| compound | space group | case | method | remark | result | experimental value |
|---|---|---|---|---|---|---|
| GeSi2 | C2/c, no. 15 | (001) surface plane, 6.5 Å film, hydrogen-capped | BLYP | - | conduction band minimum below the vacuum level 3.3 eV | - |
| WSiC2 | P6_3mc, no. 186 | (10-10) surface plane, 5.4 Å film | GGA-PBE | - | surface formation energy 1.7 J/m^2 | - |
| GaAlSeS2 | Cm | - | GGA-PBEsol | - | ρ 4.020 g/cc; average nearest-neighbor distance 2.355 Å; unit-cell parameter a 15.51 Å; b-axis length 3.678 Å; c-axis lattice parameter 7.108 Å; conventional-cell β 102.2 ° | - |
| CaTe | - | (110) film, about 9 Å thick | GGA-PBE | - | ionisation energy 4.4 eV | - |
| W2Se3Te | P3m1 | Bi substituting for Te, 1 in 4 | GGA-PBEsol | doubtful: the moment doesn't fit the electron count, so bands are partly filled on this k-mesh | calculated largest energy gap near the Fermi level 0.399 eV; calculated E_gap (HOMO-LUMO) 0.000 eV | - |
| Ta4NbVC2N4 | P3m1, no. 156 | - | SCAN | doubtful: it includes the strain energy of another functional's geometry | formation enthalpy -0.9 eV/atom | - |
| Co2NiCu2 | Immm, no. 71 | (001) surface plane, 12.4 Å film | r²SCAN | - | calculated electronic band gap 0.0 eV | - |
| tetrataenite (FeNi) | - | - | AM05 | - | density of states within about 0.2 eV of the Fermi energy 0.630 states/eV per atom; average v_F 4.515 10⁵ m/s; near-E_F spin polarization -30.09 %; largest local spin magnetic moment μ_spin 2.493 μ_B | FeNi (alloy, Fm-3m): ordered moment = 2.6 μB (for Fe, neutron diffuse scattering) |
| ordered Hf0.25Zr0.25Ti0.5S2 | P1, no. 1 | - | HSE | - | calculated electronic band gap 1.4 eV | - |
| ordered In0.2Ga0.2Al0.6As | R3m, no. 160 | - | GGA-PBE | - | unit-cell parameter a 4.116 Å; c-axis lattice parameter 50.48 Å; ρ 4.305 g/cc; average nearest-neighbor distance 2.495 Å; shortest interatomic distance d_min 2.474 Å | - |
| SrZn2Sb2 | P-3m1, no. 164 | (11-20) surface plane, 6.7 Å film | GGA-PBEsol | - | conduction band minimum below the vacuum level 3.3 eV | - |
| CdBiS2Br | C2/m, no. 12 | (100) surface plane, 19.9 Å film | GGA-PBE | - | surface formation energy 0.3 J/m^2 | - |
| CuPt-ordered GaAs0.5Sb0.5 | - | neutral gallium vacancy (next to 3 As and 1 Sb), 28-atom cell | GGA-PBE | - | average nearest-neighbor outward relaxation at the defect site -0.199 Å; maximum atomic displacement in the host lattice 0.384 Å | - |
| ordered Ge0.75Si0.25 | P-6m2, no. 187 | - | r²SCAN | - | unit-cell parameter a 3.957 Å; c-axis lattice parameter 12.98 Å | - |
| LaBiO2I2 | P4mm, no. 99 | - | PBE+D3(BJ) | without LO-TO splitting | top zone-centre optical mode 436 cm^-1 | - |
| FePt2Ni | P4/mmm | (110) surface, 3.8 Å film | EAM (force field) | - | surface formation energy 2.7 J/m^2 | - |